InHf2AsTe2 (P-3m1)
functional: r2SCAN+rVV10
magnetic moment: 0.00 μB per atom

wolframite-type GaTaO4
functional: HSE06
calculated band gap: 5.15 eV
measured: band gap 4.61 eV (powder, diffuse reflectance)